Simulation summary

formula	symmetry	case	method	remark	result	experimental value
Pd5NiGeSi2	Amm2	-	PET-OMat-S (machine-learned potential)	without LO-TO splitting	top zone-centre optical mode 362 1/cm	-
FeHf2NbO8	Cmm2	-	DFT-HSE06	-	largest local magnetic moment (spin contribution) 4.250 μ_B	-
zirconium monocarbide	P6_3mc	-	DFT-PBE	-	D_calc 5.636 g/cm^3; average nearest-neighbour interatomic distance 2.219 Å; a-axis lattice constant 3.841 Å; lattice parameter c 9.520 Å; average Zr-site bond length (4 nearest neighbors) 2.231 Å	ZrC (cubic, Fm-3m): density = 6.6 g/cm³ (293 K)
W4Ta3	C2/m	-	MACE-MPA-0 (machine-learned potential)	-	lowest zone-centre optic mode frequency (negative when imaginary) 131.8 1/cm	-
In4Se3S	P-6m2	-	PET-OMat-S+D3(BJ) (machine-learned potential)	-	volume 29 Å³/atom	-
MgLuIn3Ga3	P-4m2	-	PET-OMat-S (machine-learned potential)	-	bulk modulus K 53 GPa	-
InGaMgO4	R3m	-3% biaxial strain parallel to (0001)	DFT-PBEsol	-	E_strain 19.74 meV per atom; half-trace of the in-plane stress tensor (compression negative) -9.228 GPa	-
SnSeTe	-	two-dimensional structure, +3.6% in-plane biaxial strain	DFT-r2SCAN	without LO-TO splitting	top zone-centre optical mode 216 1/cm	-
GaAlSb2	P3m1	-	PBE0@PBE	-	calculated band gap 1.3 eV	-
sederholmite (nickel(II) selenide)	-	7.5 GPa	DFT-PBEsol	-	near-Fermi-level density of states (DOS, window half-width ≈ 0.2 eV) 0.591 states/eV per atom; mean magnitude of the group velocity on the Fermi surface 4.373 10⁵ m/s	-
Mg5ZnS6	R3	-	DFT-PBE	without LO-TO splitting	top zone-centre optical mode 342 1/cm	-
BaNiF4	Cmc21	+0.75% uniaxial strain along [100]	PET-OMat-S (machine-learned potential)	-	volume 15 Å³/atom	unstrained BaNiF4 (Cmc21): volume = 14.59 Å³/atom (296 K, diffraction)
In3GaSe3S	P3m1	+1% biaxial strain parallel to (0001)	PET-MAD-S 1.6+D3(BJ) (machine-learned potential)	-	E_strain 1.571 meV per atom; half-trace of the in-plane stress tensor (compression negative) 0.902 GPa	-
SiGe	R-3m	+3% strain along the [11-20] axis, no transverse cell relaxation	DFT-PBEsol	-	lowest zone-centre optic mode frequency (negative when imaginary) 80.19 1/cm	-
Pb2ZrNbO6	P4/mmm	+2.4% strain along the [100] axis, no transverse cell relaxation	DFT-PBE	-	near-Fermi-level density of states (DOS, window half-width ≈ 0.2 eV) 0.408 states/eV per atom	-
Bi2CdS4	I-42d	2 GPa	DFT (LDA)	-	volume 24 Å³/atom	-
BAlAsSb	P3m1	-	DFT-PBEsol	without LO-TO splitting	top zone-centre optical mode 543 1/cm	-
AgCu2In	F-43m	-	DFT-PBE	-	volume 16 Å³/atom	-
SrCaMn2O5	Pmmm	-	DFT-PBEsol	-	magnetization M 0.8 μ_B/atom	-
In2PBr	Pmn2_1	-1.5% strain applied along the [100] axis	HSE06@PBE	-	calculated direct band gap 1.694 eV	-
AgIn3	P63/mmc	-	SevenNet-0 (machine-learned potential)	-	volume 27 Å³/atom	-
Ni2GeSi	Pmm2	+1% uniaxial strain along [100]	WC	-	near-Fermi-level density of states (DOS, window half-width ≈ 0.2 eV) 0.311 states/eV per atom; mean magnitude of the group velocity on the Fermi surface 5.903 10⁵ m/s	-
sodium metaphosphate	R3m	-	GW (G0W0@PBE)	-	calculated band gap 5.9 eV	-
Pb2CuWO6	I4/m	+1% uniaxial strain along [001]	DFT-PBEsol	-	near-Fermi-level density of states (DOS, window half-width ≈ 0.2 eV) 0.123 states/eV per atom; spin polarization near the Fermi level 44.83 %; largest local magnetic moment (spin contribution) 0.458 μ_B; E_strain 0.357 meV per atom; σ (uniaxial, tension positive) 0.907 GPa	-
VFe2Al	Fm-3m	-	DFT-PBEsol	without LO-TO splitting	top zone-centre optical mode 389 1/cm	-
cesium hexafluoroniobate	R-3	-1.5% strain applied along the [0001] axis	DFT-PBEsol	-	lattice parameter c 8.012 Å; D_calc 3.816 g/cm^3; average nearest-neighbour interatomic distance 2.057 Å; minimum distance from Nb to its nearest neighbors 1.905 Å; maximum first-shell bond length around niobium 1.905 Å	unstrained CsNbF6 (R-3): a = 7.866, c = 8.162 Å (diffraction)
Hf3ZrO8	P-42m	-0.75% biaxial strain in the (001) plane	DFT-r2SCAN	-	volume 11 Å³/atom	-
MoCu5	R-3c	-	DFT-PBEsol	-	near-Fermi-level density of states (DOS, window half-width ≈ 0.4 eV) 0.765 states/eV per atom	-
MgZnO2	P3m1	+1.6% uniaxial strain along [0001]	HSE06@PBE	-	calculated direct band gap 3.250 eV	MgZnO2 (alloy, P63mc): band gap = 4.5 eV (film)
diamond cubic tin	-	-	GFN1-xTB (tight binding)	-	G_H 17.07 GPa; Young's modulus (Voigt–Reuss–Hill average) 46.70 GPa; elastic stiffness coefficient c11 74.56 GPa; elastic stiffness coefficient c12 50.92 GPa; elastic stiffness coefficient c44 21.84 GPa; polycrystalline Poisson's ratio ν (Hill average) 0.368	C11 = 69 GPa (cubic, single crystal), C12 = 29.3 GPa (gray tin, 300 K), C44 = 36.2 GPa (gray tin, 300 K); Sn (I41/amd): Young's modulus = 55 GPa (polycrystal, rolled); Sn (beta (white tin), I41/amd): Poisson's ratio = 0.33; Sn (tetragonal, I41/amd): shear modulus = 20.38 GPa (polycrystal)
TiZrO4	R-3m	3 GPa	rigid-ion Morse (force field)	-	volume 10 Å³/atom	-
Ge2HfSiN4O2	P1	+2% strain along the [010] axis, no transverse cell relaxation	DFT-PBE	-	calculated band gap 2.6 eV	-